Simulation summary

orthorhombic Mg-Co-Ni compound MgCoNi (Amm2)
functional: PBE
cell length a: 7.748 Å
length of lattice vector b: 4.807 Å
length of lattice vector c: 8.480 Å

trigonal Sb2AlNP2 (P3m1)
functional: MACE-MPA-0 (machine-learned potential)
remark: doubtful: it relaxed to a cell whose proportions differ from the given one's by over 8%
C44: 9.78 GPa

alpha-AlF3
functional: GLLB-SC
calculated electronic band gap: 13.52 eV
measured: band gap 11.0 eV (approximate value)

trigonal Hg3Zn3S5Se (P3m1), -2% biaxial strain in the (0001) plane
functional: Stillinger-Weber (force field)
volume per atom: 22.3 Å^3/atom

NaBaHfBiO6 (F-43m), -2.25% uniaxial strain along [110]
functional: r2SCAN
calculated Eg^dir: 2.059 eV

Ni3Pd (Fm-3m), at 4 GPa
functional: LDA
total magnetic moment per atom: 0.42 μ_B/atom
measured: Ni0.75Pd0.25 (alloy, Fm-3m) at ambient pressure: saturation moment per atom 0.59 μB

Ti2ZrMoSi4 (C2/m)
functional: r2SCAN
average distance from the Si site to its 6 nearest neighbors: 2.505 Å

cubic ordered Al0.25Ga0.75Bi (P-43m)
functional: PET-MAD-S 1.6 (machine-learned potential)
Voigt–Reuss–Hill shear modulus: 23.55 GPa
VRH-averaged elastic modulus E: 59.30 GPa
C11: 61.66 GPa
C12: 30.73 GPa
C44: 31.21 GPa

tetragonal lithium tantalum niobium oxide Li2TaNbO6 (P4/m)
functional: r2SCAN
hole eff. mass (directional harmonic avg.): 1.746 m_e

monoclinic aluminum tantalum oxide AlTaO4 (P2/c)
functional: PBE
calculated Eg^dir: 3.924 eV

rhombohedral InBNAs (R3m), on the lattice of InBNP
functional: PBEsol
compression modulus: 166 GPa

orthorhombic silver tantalum niobium oxide Ag2TaNbO6 (Amm2)
functional: SevenNet-0 (machine-learned potential)
compression modulus: 65 GPa

rhombohedral Ge2Sb4Se3Te5 (R3m), +2.25% biaxial strain in the (0001) plane, other dimensions held
functional: rev-vdW-DF2
strain energy Es: 8.860 meV atom⁻¹
mean in-plane stress σ∥ (positive = tensile): 2.091 GPa

triclinic copper vanadium oxide CuV2O6 (P-1), -0.75% biaxial strain in the (010) plane
functional: PBEsol
largest local spin magnetic moment μ_spin: 0.555 Bohr magnetons
strain energy Es: 1.368 meV atom⁻¹
measured: unstrained CuV2O6 (triclinic, P-1): ordered moment 0.7 μB (for Cu, 0 K, powder neutron diffraction with NMR extrapolation)

monoclinic MnPS3 (C2/m)
functional: LDA
volume per atom: 18.6 Å^3/atom

hexagonal ordered Mg0.5Zn0.5O (P-6m2), -0.5% biaxial strain in the (10-10) plane
functional: PET-OMAD-S (machine-learned potential)
strain energy Es: 0.293 meV atom⁻¹
mean in-plane stress σ∥ (positive = tensile): -0.832 GPa

rhombohedral cobalt nickel silicide Co3Ni2Si10 (R-3m)
functional: LDA
formation energy per atom: -0.59 eV per atom

Ti3Cr3S (Cm), +1.6% biaxial strain in the (010) plane
functional: LDA
longest Ti–neighbour distance in the first coordination sphere: 3.112 Å
strain perpendicular to the (010) plane: -1.372 %

hexagonal Li-Mg compound Li7Mg (P-6m2), +2.4% biaxial strain in the (0001) plane
functional: PBEsol
remark: doubtful: the k-mesh, or the interpolation on it, may be too coarse
volume per atom: 20.8 Å^3/atom

rhombohedral ordered In2S1.5Se1.5 (R32)
functional: r2SCAN
volume per atom: 24.0 Å^3/atom

Mn2OSe (R-3m), on the lattice of Fe2OSe
functional: PBEsol
total magnetic moment per atom: 1.90 μ_B/atom

rhombohedral Hf2GeSiO8 (R3m)
functional: HSE06@PBE
calculated Eg^dir: 6.139 eV

trigonal ordered In0.5Ga0.5Sb (P3m1)
functional: rev-vdW-DF2
remark: without LO-TO splitting
maximum zone-center phonon frequency (no LO-TO splitting): 200 cm⁻¹

tetragonal ordered AlP0.5As0.5 (P-4m2), on the lattice of Ga2PAs
functional: rev-vdW-DF2
remark: without LO-TO splitting
maximum zone-center phonon frequency (no LO-TO splitting): 400 cm⁻¹